First-principles data

Q: What does PET-OMat-S (machine-learned potential) give for A15 SnTa3 (+2% axial strain in the [111] direction)?
A: The atomic volume is 18.9 Å³/atom.
When unstrained SnTa3 (Pm-3n) is measured, the volume is 18.36 Å³/atom (diffraction).

Q: What does CHGNet 0.3.0 (machine-learned potential) give for PbHgMg4Se4Te2 in Cm, monoclinic ((010) in-plane biaxial strain of +3%, no out-of-plane cell relaxation)?
A: The elastic strain energy is 11.28 meV per atom and the half-trace of the in-plane stress tensor (compression negative) is 1.926 GPa.

Q: What does PET-MAD-S 1.6 (machine-learned potential) give for Ti3Te in Pm-3n (+2% uniaxial strain along [001])?
A: The elastic strain energy is 3.920 meV per atom and the longitudinal stress in uniaxial tension (+) or compression (−) is 3.572 GPa.

Q: What does MACE-MPA-0 (machine-learned potential) give for PdTiGeSi in Pmn21, orthorhombic (remark: doubtful: it relaxed to a cell whose proportions differ from the given one's by over 8%)?
A: The atomic volume is 14.9 Å³/atom.

Q: What does DFT-PBEsol give for the Nb-Co-Ni-Ag compound NbCo3NiAg in R3m, rhombohedral (at 4 GPa)?
A: The calculated E_gap is 0.00 eV.

Q: What does rVV10 give for C2H4N2NiSe4 in P21/c, monoclinic?
A: The conduction-band effective mass is 2.21 m₀.

Task: estimate the DFT-r2SCAN result for pyrochlore V2Lu2O7 (at 8 GPa).
Answer: lattice parameter along the a axis 9.807 angstrom, ρ 7.941 g cm⁻³, average nearest-neighbor distance 1.971 angstrom, minimum distance from O to its nearest neighbors 1.913 angstrom, maximum distance from O to its first-shell neighbors 2.123 angstrom and ΔV/V_0 -3.358 %
Experimentally, V2Lu2O7 (Fd-3m) at ambient pressure has a = 9.937 Å (powder XRD).

Q: What does rVV10 give for C2H4N2Se2 in P21/c, monoclinic?
A: The harmonic average of the effective mass of holes over crystal directions is 1.225 m₀.

Q: What does SevenNet-0 (machine-learned potential) give for BiSc8SbTe6 in Fmm2, orthorhombic (+2% axial strain in the [010] direction)?
A: The atomic volume is 26.0 Å³/atom.

Q: What does DFT-PBEsol give for Be5Fe in F-43m (spins alternating (001) planes)?
A: The net magnetization is 0.00 Bohr magnetons per atom.

Task: estimate the B3LYP result for cesium cadmium scandium chloride (Cs4CdSc2Cl12) in R-3m, rhombohedral.
Answer: calculated E_gap 5.31 eV

Task: estimate the DFT-HSE06 result for scandium bismuth sulfide (Sc2BiS) in R-3m, rhombohedral.
Answer: formation enthalpy -1.36 eV per atom

Task: estimate the MS-B86bl result for Pd2Rh2SbAs in P4mm, tetragonal (remark: doubtful: it includes the strain energy of another functional's geometry).
Answer: formation enthalpy -0.48 eV per atom

Task: estimate the HSE12 result for copper niobium antimonide (CuNb2Sb3) in P-4m2, tetragonal.
Answer: atomic volume 19.5 Å³/atom

Task: estimate the DFT-PBEsol result for LiSbS2 in Pnma (at 3 GPa).
Answer: median optical excitation energy 3.906 eV

Q: What does rev-vdW-DF2 give for the Mg-Pt-Pd-Au compound Mg4Pt2PdAu in R-3m, rhombohedral (remark: doubtful: the cell isn't fully relaxed)?
A: The density of states within about 0.2 eV of the Fermi energy is 0.336 states/eV per atom.